Computed values

Crystal & Symmetry & Functional & Mean atomic volume [Å³/atom] & expt. \\
\hline
tetragonal C4H8I4Sn & P-421c & r²SCAN+D3(BJ)-ATM+SOC & 18.9 & volume 19.25 Å³/atom (298 K, diffraction) \\
Ce2Pt4ZnPb3 & P-4m2 & PET-OMat-S (machine-learned potential) & 23.2 & - \\
Pb2MoWO8 & I-4 & PET-MAD-S 1.6 (machine-learned potential) & 14.9 & - \\
trigonal In2Se & P-3m1 & DFT-r2SCAN & 27.6 & - \\